DFT results

Bi2O3 (space group No. 206); r²SCAN+rVV10; formation energy per atom -1.23 eV per atom [measured: Bi2O3 (P21/c): formation enthalpy -577 kJ/mol (298 K)]
Pt3Sn2 (space group No. 63); r2SCAN; ρ 14.46 g/cm^3; formation energy ΔE_cp relative to the most competing phases 24 meV atom⁻¹; atomisation energy per atom 5.21 eV per atom; DOS(E_F) 0.35 per eV per atom
GdLiSn (space group No. 186), (11-22) facet; r2SCAN; specific surface energy 1.04 J/m^2
Hf4N3Tl2 (space group No. 166); r2SCAN; V/N 15.7 Å³/atom
Cu2MoO4 (space group No. 36); r²SCAN+U; ρ 5.19 g/cm^3; formation energy ΔE_cp relative to the most competing phases 30 meV atom⁻¹
KCuS (space group Pnma); r²SCAN+rVV10; V/N 28.6 Å³/atom
AlCaRh (space group No. 62); r2SCAN; V/N 19.3 Å³/atom
Bi4LiS7 (space group No. 1); r²SCAN+rVV10; formation energy per atom -0.51 eV per atom
GdHg7LiS8Se8Zn7 (space group No. 8), (010) facet; r²SCAN+rVV10; specific surface energy 0.49 J/m^2
Sc3SiB4 (space group P-6m2); r2SCAN; G 135 GPa; tensile modulus 313 GPa
AsCu2NaSe4 (space group No. 121); a learned potential, on a structure that the potential relaxed and DFT didn't; V_MLIP (MLIP-relaxed geometry, not DFT-relaxed) 23.01 Å³/atom; formation energy from a machine-learning potential on its own relaxed structure without DFT relaxation -0.398 eV per atom; energy relative to competing phases from a machine-learning potential, on a geometry optimized with the potential but not with DFT 27 meV atom⁻¹
Al3CoO6 (space group No. 8), (20-1) facet, NM calculation; r2SCAN; specific surface energy 1.29 J/m^2
Nb4XeF22 (space group P1); r²SCAN+rVV10; net magnetic moment μ 0.00 μB per atom
GeMoSi (space group No. 123); r2SCAN; V/N 14.2 Å³/atom
LuO (space group No. 225); r2SCAN; formation energy per atom -2.83 eV per atom
Al2IrPbPd2 (space group No. 129); r2SCAN; V/N 17.5 Å³/atom
Ti5C3O2 (space group R-3m); r2SCAN; ρ 5.05 g/cm^3; formation energy ΔE_cp relative to the most competing phases 29 meV atom⁻¹; atomisation energy per atom 6.95 eV per atom; DOS(E_F) 0.30 per eV per atom
ReGaAl (space group I4mm); r2SCAN; V/N 14.4 Å³/atom
C31LuTi30 (space group No. 148); PBEsol; K_0 263 GPa
IrRu2V (space group No. 63), (010) facet; r2SCAN; specific surface energy 2.82 J/m^2
AlAsCa (space group No. 129); r²SCAN+rVV10; formation energy per atom -0.76 eV per atom
Ac3B6C3Ni4Rh2 (space group No. 139), (112) facet, NM calculation; PBEsol; specific surface energy 1.51 J/m^2
Ba3O4Pt (space group No. 12); HSEsol; computed VBM–CBM gap 1.45 eV
Ba2P2S6 (space group P-1), no spin; r²SCAN+rVV10; computed VBM–CBM gap 3.06 eV [measured: Ba2P2S6 (P21/c): band gap 4.3 eV (powder, 295 K, UV-vis diffuse reflectance)]
Y3C4I2 (space group C2); rev-vdW-DF2; V/N 20.8 Å³/atom
PbF3 (space group Pmn21), (100) surface; r²SCAN+rVV10; semilocal ionization energy 8.72 eV; depth of the conduction band minimum below the vacuum level in semilocal DFT 6.47 eV
NNaO2Ti2 (space group No. 164); r2SCAN; K_0 172 GPa
Ni2SiZr (space group No. 194), (10-13) facet; r2SCAN; vacuum work function 4.03 eV
Sr2BiAlO6 (space group Fm-3m); HSE06; computed VBM–CBM gap 1.89 eV
HfLi2Mg2O5 (space group No. 12); r2SCAN; V/N 9.7 Å³/atom
Li2Mg2SbAs (space group I-42d); r²SCAN+rVV10; formation energy per atom -0.77 eV per atom
Nd4O5Se (space group No. 164), (01-12) facet; RPBE (remark: on (01−12), C next to Nd, H to O); E_ads(dissociated CH4, adjacent fragments, RPBE) 0.73 eV